Simulation summary

Compound  Space group  System  Functional  Remark  EA [eV]  experiment
(110) TmN surface  Fm-3m  terminated by half a layer of TmN, with TmN beneath, from the bulk band edges  r²SCAN  4f levels left out  3.04  -
Mg2Si  Fm-3m  (331) surface, ending in Mg over Si, from the bulk band edges  HSE06  -  3.33  -
(011) Y6RuI10 surface  P-1  I-terminated, with I, I, Y, Y and Y beneath, from the bulk band edges  HSE06  -  3.61  -
(01-12) Ag2PtF6 surface  R-3  F-terminated, with Ag beneath, from the bulk band edges  r²SCAN+rVV10  -  5.35  -
(011) Tl3PS4 surface  Pnma  S-terminated, with Tl beneath, from the bulk band edges  r²SCAN+rVV10  -  3.32  -
BaTiOF4  Pbcm  (001) surface, ending in half a plane of OF2 over BaTiF2, from the bulk band edges  HSE06  -  4.04  -
(101) RbBaTaS4 surface  Pnma  terminated by 2 S, with Rb beneath, from the bulk band edges  HSE06  -  2.32  -
(110) Al4CON2 surface  I-42m  Al2N2-terminated, with Al2CO beneath, from the bulk band edges  r²SCAN  -  2.87  -
(011) Ba2GeO4 surface  P21/c  terminated by 2 O, with Ba beneath, from the bulk band edges  r²SCAN  -  0.35  -
(20-1) Ag2In2Se3S surface  C2  Se-terminated, with In, Se and In beneath, from the bulk band edges  HSE06  -  4.96  -
(100) Y2Mo4O15 surface  P21/c  terminated by half a layer of O, with O and MoO beneath, from the bulk band edges  HSE06  -  4.73  -
LiEu4(CN2)3I3  P63/mmc  (11-21) surface, ending in N over I, Eu, N, LiC2 (out of LiC3), N, Eu, I, N and Eu2I, from the bulk band edges  r²SCAN  -  2.28  -
(10-1) C13H14Cl2N2Pb surface  P21/m  Pb-terminated, with 2 H beneath, from the bulk band edges  HSE06  -  1.80  -
type-I clathrate Si  Pm-3n  (100) surface, ending in half a plane of Si over 2 Si, from the bulk band edges  r²SCAN  -  4.17  Si (Fd-3m): electron affinity = 3.83 eV ((100) face, angle-resolved UPS)
Y2WO6  P212121  (011) surface, ending in half a plane of O over half a plane of O and WO, from the bulk band edges  r²SCAN  -  3.83  -
SrVO2(PO4)  P21/c  (010) slab, O-terminated, with Sr, O and O beneath, from the bulk band edges  HSE06  -  3.71  -
Sr6YFe(BO3)6  R-3  (11-20) surface, ending in SrO over Sr, from the bulk band edges  HSE06  -  1.10  -
(001) Sr2BN2F surface  Pnma  Sr-terminated, with N beneath, from the bulk band edges  HSE06  -  1.17  -
BaLaBS4  P21/m  (001) surface, ending in Ba over S, from the bulk band edges  HSE06  -  0.93  -
(10-1) Gd3CI3 surface  P21/m  terminated by 2 I, with Gd beneath, from the bulk band edges  r²SCAN+rVV10  -  3.43  -
(011) ZnAu2F8 surface  P21/c  F-terminated, with F, Au, F and F beneath, from the bulk band edges  HSE06  -  6.78  -
(2-1-12) SrSnTeO6 surface  P312  O-terminated, with O and SrSnTeO2 beneath, from the bulk band edges  HSE06  -  3.36  -
(210) Ca3ZnO4 surface  P4/mmm  Ca2O2-terminated, with CaZnO2 beneath, from the bulk band edges  HSE06  -  0.20  -
La2ZrS5  Pnma  (011) surface, ending in La over S, from the bulk band edges  r²SCAN  -  2.98  -